Computed values

LDA gives 2H-SnS₂ (space group #164) a volume of 21.8 Å³/atom.
PBE predicts that Nb₄CoP (space group #124) has a volume of 15.7 Å³/atom. In experiments on it, the volume is 15.58 Å³/atom (diffraction).
PBE gives Zr10Al3Sb3 (space group P-62m) (-2.4% biaxial strain in the (0001) plane) a volume of 21.0 Å³/atom.
vdW-DF2 gives Ba₃TiO₅ (space group #140) (-1% equibiaxial strain in (110)) (remark: doubtful) a mean electron mass of 1.13 m_e.
r2SCAN+rVV10 predicts that CdNiCl₄ (space group #12) ([010] axis strained uniaxially by +2.4%) has a largest spin moment on one atom of 1.625 μB.
PBEsol gives PbSi2CGe2 (space group P3m1) (remark: doubtful) a density of states within about 0.2 eV of the Fermi level of 0.321 states/eV per atom.
PBE gives InAlP₂ (space group #156) a density of 3.595 g/cm³, a mean distance to the nearest neighbour of 2.447 Å, a lattice constant a of 4.048 Å, a lattice constant c of 19.90 Å and a mean distance from the Al site to its 4 nearest neighbours of 2.431 Å.
LDA gives VSn₃S₇Se (space group #156) (-2% equibiaxial strain in (0001)) a net moment of 0.09 μB/atom.
PBEsol gives CuGaS2 (space group Ama2) an energy of formation of -0.57 eV/atom.
WC predicts that B2 ZrRu (space group Pm-3m) (remark: doubtful) has a mean Fermi velocity of 6.200 10⁵ m/s.
LDA predicts that AgCuSn (space group #107) (at 16 gigapascals) has a density of states within about 0.2 eV of the Fermi level of 0.245 states/eV per atom and a mean Fermi velocity of 11.12 10⁵ m/s.
HSE06 gives SnSiO₄ (space group #3) ((100)-plane biaxial strain: +1.6%, cell clamped out of plane) a computed band gap of 3.97 eV.
PBE+D3(BJ) predicts that InGaSeTe (space group #160) has a volume of 29.6 Å³/atom.
PBEsol gives CoNiB₂ (space group #38) ((001)-plane biaxial strain: +3%, cell clamped out of plane) a mean distance to the nearest neighbour of 1.950 Å, a shortest distance from B to its first shell of neighbours of 1.831 Å and a longest distance from B to its first shell of neighbours of 2.190 Å.
PET-OMat-S (machine-learned potential) gives In2Si2O7 (space group C2/m) (+1.2% uniaxial strain along [100]) an energy relative to the unstrained cell of 0.999 meV/atom and a uniaxial stress, positive in tension of 2.143 GPa.
PBEsol gives rhombohedral Bi (space group #166) a lowest optical phonon at the zone centre (negative if imaginary) of 65.89 cm⁻¹.
PBE+U gives La₃MnO₆ (space group #36) a largest spin moment on one atom of 3.800 μB.
HSE06 predicts that KS (space group #194) has a computed smallest direct gap of 2.705 eV.
PBE predicts that TiTaNbCo₉ (space group #38) has a lattice constant a of 3.620 Å, a lattice constant b of 5.122 Å, a lattice constant c of 15.37 Å, a density of 9.933 g/cm³, a mean distance to the nearest neighbour of 2.540 Å and a shortest distance from Co to its first shell of neighbours of 2.519 Å.
PBEsol gives WO3 (space group Pm-3m) (+1.6% biaxial strain in the (111) plane) a computed smallest direct gap of 1.504 eV. Measurements on unstrained WO3 (P21/c) find a smallest direct gap of 3.5 eV (direct optical gap, photoelectrochemical).
PBE gives YInN₂ (space group #166) a volume of 14.0 Å³/atom.
LDA gives Zr₂SeTe₃ (space group #164) (P3̄m1 ordered phase, 5% dissimilar pairs) a density of states within about 0.4 eV of the Fermi level of 0.477 states/eV per atom.
PBE+D3(BJ) predicts that Sb₄Se₃Te₃ (space group #10) has an energy of formation of -0.19 eV/atom.
PET-OMAD-S (machine-learned potential) gives stannite Cu₂CdSnSe₄ (-2.4% equibiaxial strain in (001)) an energy relative to the unstrained cell of 4.929 meV/atom and a mean in-plane stress, positive in tension of -1.407 GPa.